r2SCAN meta-GGA predicts that CuWO3F2 [P21/m] has a distance from oxygen to the closest atom in its first coordination shell of 1.762 Å and a longest center-to-vertex distance in the O coordination polyhedron of 1.905 Å.
DFT-LDA predicts that Ta6HfRu [I4/mmm] has a density of states within about 0.2 eV of the Fermi energy of 0.976 states/eV per atom.
r2SCAN meta-GGA predicts that PtGe4 [P3121] (remark: doubtful: the average over energy may be far from the value at the Fermi level itself, and can even change the other way) has a density of states within about 0.4 eV of the Fermi energy of 0.239 states/eV per atom.
mBEEF gives RhCo3Ni2Cu6 [I4/mmm] a net magnetization of 0.67 μB per atom.
DFT-LDA predicts that Zr3TiCo4Ge4 [Pm] (+0.8% uniaxial strain along [100]) has a density of states within about 0.4 eV of the Fermi energy of 0.742 states/eV per atom.
DD-PBE0 predicts that C6H8N2O2 [P21/c] (at 4.5 GPa) has a calculated band gap of 3.88 eV.
r2SCAN+SOC predicts that Be2Sn2P3As [C2] has a volume per atom of 20.4 Å³/atom.
HSE06 hybrid DFT predicts that Fe5In [Cmmm] has a net magnetization of 2.42 μB per atom.
r2SCAN meta-GGA gives Co2RuNiCu3 [Fmm2] (I4mm order with 40% unlike pairs) a density of states within about 0.4 eV of the Fermi energy of 0.842 states/eV per atom, an electron spin polarization in an energy window around E_F of -37.79 % and a maximum site-projected spin moment of 2.024 μ_B.
r2SCAN meta-GGA predicts that Sc2InB2N5 [R3m] (at 1.5 GPa) has a density of states within about 0.2 eV of the Fermi energy of 0.384 states/eV per atom.
MACE-MPA-0 (machine-learned potential) predicts that AlGaO3 [R3c] has a volume per atom of 9.3 Å³/atom.
r2SCAN meta-GGA gives V2CrMo3Mn6 [I4mm] (at 3 GPa) a volume per atom of 12.2 Å³/atom.
r2SCAN meta-GGA predicts that CsCl-type CoSi [Pm-3m] (spins alternating (001) planes) (remark: doubtful: it includes the strain energy of another functional's geometry) has an energy difference ΔE relative to the calculation started from ferromagnetic (FM) order of 101.1 meV per Co atom.
r2SCAN meta-GGA predicts that Al4SnSiTe2 [I-4] (+1% biaxial strain in the (001) plane) has a volume per atom of 28.6 Å³/atom.
HSE06 hybrid DFT gives SrCaNI [P-3m1] (P3m1 order with 50% unlike pairs) an energy relative to the P63mc ordering of 0.373 meV/atom.
WC gives rock salt ZnTe a volume per atom of 23.2 Å³/atom. When ZnTe (F-43m) is measured, the volume is 28.22 Å³/atom (diffraction).
vdW-DF gives Zr4N4BrClI2 [Ama2] (remark: doubtful: it includes the strain energy of another functional's geometry) a formation enthalpy of -1.97 eV per atom.
r2SCAN meta-GGA gives Ti2V2CN3 [Cmmm] a formation enthalpy of -1.42 eV per atom.
N12 predicts that WMnFeGa [P4222] has a density of states within about 0.4 eV of the Fermi energy of 0.571 states/eV per atom and an energy relative to the F-43m ordering of 77.01 meV/atom.
PET-MAD-S 1.6+D3(BJ) (machine-learned potential) predicts that C3H3N7O3 [P-1] (+1.6% biaxial strain in the (100) plane) has a volume per atom of 11.0 Å³/atom. Experiment gives unstrained C3H3N7O3 (P-1) a volume of 10.86 Å³/atom (150 K, diffraction).
DD-PBE0 predicts that Ca3ZnTaNbO9 [P3m1] has a calculated band gap of 5.15 eV.
SevenNet-0 (machine-learned potential) predicts that Cs2FeH4 [I4/mmm] (remark: without LO-TO splitting) has a highest phonon wavenumber at q = 0 (without LO–TO splitting) of 1504 cm^-1.
PBEsol+SOC predicts that Ba2MnO3 [P-3m1] (at 16 GPa) has a maximum site-projected spin moment of 4.363 μ_B and a highest atom-resolved orbital moment m_L in absolute value of 0.002 μ_B.
B3LYP gives La4SnPbO10 [P2/m] a calculated minimum direct band gap of 3.150 eV.